Computed values

Formula  Space group  Case  Theory  Remark  Result  experiment
Ca2SnSb2  Immm  -  r2SCAN+SOC  -  DOS within ~0.2 eV of E_F 0.329 states/eV per atom  -
Mg3Hf2  R-3m  -  DFT-LDA  -  DOS within ~0.2 eV of E_F 0.620 states/eV per atom  -
CaPdAl6  P4/mmm  under biaxial strain of -1.6% in the (001) plane  LAK  -  DOS within ~0.2 eV of E_F 0.266 states/eV per atom  -
ZrAgIn2  P4/mmm  -  HSE  -  DOS within ~0.2 eV of E_F 0.289 states/eV per atom; ⟨v_F⟩ 7.265 10⁵ m/s  -
W2MoAl  P4_2/mmc  -  LDA+SOC  -  DOS within ~0.2 eV of E_F 0.418 states/eV per atom  -
VCo2Zn  P4/mmm  +1.5% shear strain between [110] and [001]  HSE  -  DOS within ~0.2 eV of E_F 0.579 states/eV per atom; ⟨v_F⟩ 2.941 10⁵ m/s; E(ε) − E(0) 0.671 meV per atom; shear stress τ 1.266 GPa  -
cobalt mononitride  F-43m  -4.5% [110] uniaxial strain, lateral dimensions fixed  r²SCAN  -  DOS within ~0.2 eV of E_F 0.674 states/eV per atom; ⟨v_F⟩ 5.110 10⁵ m/s; E(ε) − E(0) 22.16 meV per atom; uniaxial stress σ (positive in tension) -17.56 GPa  -
CaCuRuGe2  I-4m2  -  r²SCAN  -  DOS within ~0.2 eV of E_F 0.548 states/eV per atom; Drude ħω_p (rms average over x, y and z) 4.006 eV; Drude ħω_p (ab-plane component) 4.283 eV; ħω_p,c 3.385 eV; ρ × λ (directional average) 14.17 10⁻¹⁶ Ω m²; resistivity–mean free path product in the basal plane 12.02 10⁻¹⁶ Ω m²  -
ZrRhNiCu  Pmmm  uniaxial strain ε = +4.5% along [001]  r²SCAN  -  DOS within ~0.2 eV of E_F 0.188 states/eV per atom; ⟨v_F⟩ 4.076 10⁵ m/s; E(ε) − E(0) 15.08 meV per atom; uniaxial stress σ (positive in tension) 7.948 GPa  -
ZnPt5P  P4/mmm  -  r2SCAN+SOC  -  DOS within ~0.2 eV of E_F 0.427 states/eV per atom  -
ZrPtGe  P-62m  -  DFT-LDA  -  DOS within ~0.2 eV of E_F 0.424 states/eV per atom  -
BaMn2Sb2  I4/mmm  +2% uniaxial strain along [100]  GGA-PBEsol  not the ground state  DOS within ~0.2 eV of E_F 0.874 states/eV per atom; spin polarisation in the vicinity of the Fermi level -43.25 %; highest spin moment of any atom 3.476 μB; E(ε) − E(0) 1.672 meV per atom; uniaxial stress σ (positive in tension) 1.115 GPa  BaMn2Sb2 (I4/mmm): ordered moment = 3.83 μB (for Mn, at 6 K, by neutron diffraction, on a single crystal)
RuRhGa2  P4/mmm  -  r2SCAN+rVV10  -  DOS within ~0.2 eV of E_F 0.294 states/eV per atom; ⟨v_F⟩ 7.231 10⁵ m/s  -
LaYPd2  Fm-3m  using the LaYAg2 cell parameters  MS-B86bl  -  DOS within ~0.2 eV of E_F 0.690 states/eV per atom; ⟨v_F⟩ 5.777 10⁵ m/s  -
YCu4Zn2  I4/mmm  -  HSE  -  DOS within ~0.2 eV of E_F 0.398 states/eV per atom; Hill shear modulus 35.21 GPa; Hill-averaged Young's modulus 94.12 GPa; elastic constant C11 147.0 GPa; elastic constant C12 86.91 GPa; elastic constant C13 54.01 GPa  -
Hf2PtPd  P4/mmm  -  optB88-vdW  -  DOS within ~0.2 eV of E_F 0.884 states/eV per atom; ⟨v_F⟩ 5.418 10⁵ m/s  -
VNi2Zn  P4/mmm  on the lattice of VRu2Zn  DFT-LDA  -  DOS within ~0.2 eV of E_F 1.336 states/eV per atom; ⟨v_F⟩ 2.121 10⁵ m/s; spin polarisation in the vicinity of the Fermi level 14.09 %; highest spin moment of any atom 0.599 μB  -
WAlS4  Cmmm  +5.4% shear, axes [100] and [001]  GGA-PBEsol  -  DOS within ~0.2 eV of E_F 0.610 states/eV per atom; E(ε) − E(0) 11.48 meV per atom; shear stress τ 3.619 GPa  -
AlB3P2As2  P3m1  -2% biaxial strain in the (0001) plane  WC+SOC  -  DOS within ~0.2 eV of E_F 0.221 states/eV per atom  -
Na2Rh  Fm-3m  -  r²SCAN  -  DOS within ~0.2 eV of E_F 1.362 states/eV per atom; ⟨v_F⟩ 1.180 10⁵ m/s; spin polarisation in the vicinity of the Fermi level -95.21 %; highest spin moment of any atom 1.101 μB  -
TiAlSi  P-62m  using the ScAlSi cell parameters  optB88-vdW  -  DOS within ~0.2 eV of E_F 0.861 states/eV per atom  -
Mg3Ti3In2  Amm2  -  r²SCAN  -  DOS within ~0.2 eV of E_F 0.681 states/eV per atom  -
SrPdAuAg  I-4m2  -  WC  -  DOS within ~0.2 eV of E_F 0.270 states/eV per atom; ⟨v_F⟩ 8.272 10⁵ m/s  -
Sr2NiP  Amm2  using the Ca2NiP cell parameters  GGA-PBEsol  -  DOS within ~0.2 eV of E_F 0.631 states/eV per atom; ⟨v_F⟩ 2.701 10⁵ m/s; Drude ħω_p (rms average over x, y and z) 2.681 eV; ρ × λ (directional average) 21.41 10⁻¹⁶ Ω m²  -